Calculated properties

1. tetragonal TiClF3 in I4_1/a: a learned potential, on a structure that the potential relaxed and DFT didn't MLIP-relaxed volume (no DFT relaxation) 20.51 Å³ per atom, MLFF formation energy E_form of the MLFF-optimised structure without DFT re-optimisation -3.001 eV/atom, MLP-predicted formation energy with respect to competing phases for a structure relaxed by the MLP only, without DFT 33 meV atom⁻¹
2. orthorhombic BaZrSe3 in Pnma: r²SCAN+rVV10 average volume per atom 27.4 Å³ per atom
3. monoclinic ordered Sr0.2Ca0.8O in C2/m: r²SCAN ΔHf -3.15 eV/atom
4. trigonal Hf3CoIrCuInSb2 in P3m1: HSE06 calculated band gap 0.92 eV
5. Sb3TeSe3 in I-43m, (110) surface: r²SCAN+rVV10 γ_surf 0.20 J/m2
6. cubic ScPt2Zn in Fm-3m, (2 1 1) face: r²SCAN γ_surf 1.47 J/m2
7. monoclinic WAl4 in Cm: r²SCAN modulus of rigidity 84 GPa, Young's modulus of elasticity 207 GPa
8. In2TeS4 in I4/m: r²SCAN+rVV10 bulk modulus B0 27 GPa
9. rhombohedral Mg7Hg8TcSe8S8 in R3m: r²SCAN modulus of rigidity 15 GPa, Young's modulus of elasticity 42 GPa
10. cubic Ti4Ge3 in I-43d, (3 2 1) face: r²SCAN γ_surf 1.93 J/m2
11. triclinic NaLi2VSi4O12 in P-1: r²SCAN ΔHf -2.79 eV/atom
12. NaGe2SiP3 in Pmc21: derived from HSE06, and from the study of doping limits (r²SCAN, against HSE06's band edges) Fermi energy range ΔEF between the two doping limits 1.30 eV
13. orthorhombic W3SeS5 in Cmc2_1: r²SCAN+rVV10 modulus of rigidity 42 GPa, Young's modulus of elasticity 101 GPa
14. triclinic AlTcSi23O47 in P1: HSE06 calculated band gap 2.81 eV
15. triclinic K12PdTi11S30 in P1: r²SCANh calculated band gap 1.30 eV
16. rhombohedral Y3MoO6 in R-3: r²SCAN+U mass per unit volume 5.35 g/cc, decomposition energy ΔEd (compound minus competing phases) -6 meV atom⁻¹
17. monoclinic Mg6IrV11O36 in Cm, (2 0 -1) face: r²SCAN γ_surf 0.76 J/m2
18. hexagonal Pt2ZrAl in P6_3/mmc, (11-20) face: r²SCAN WF 4.45 eV
19. monoclinic Pd3PtSb4 in P2/m, (1 1 0) face, sites: 2: the study of adsorption in the RPA (on RPBE's orbitals and structures) RPA energy of CO bound to a single surface atom minus that at its lowest-energy other site -0.01 eV
20. cubic Y3AlN in Pm-3m, (1 0 0) face: r²SCAN γ_surf 1.20 J/m2
21. α-NaAlO2 in R-3m: r²SCAN mass per unit volume 3.62 g/cc, decomposition energy ΔEd (compound minus competing phases) 29 meV atom⁻¹, cohesive energy Ec 5.37 eV/atom; vs measured: density 3.61 g/cm³ (α-NaFeO2 type, high-pressure form, synthesised at 110 kbar and 900 C)
22. tetragonal Hf5Bi2H4 in I4/mmm: r²SCAN magnetic moment 0.00 μ_B/atom
23. monoclinic K16ZnO2(CN2)7 in C2/m: r²SCAN+rVV10 bulk modulus B0 36 GPa
24. orthorhombic SnSe in Pnma: r²SCAN+rVV10 bulk modulus B0 30 GPa; vs measured: bulk modulus 39.8 GPa (GeS-type orthorhombic (Phase I), powder, 300 K, EOS fit to synchrotron XRD P-V data)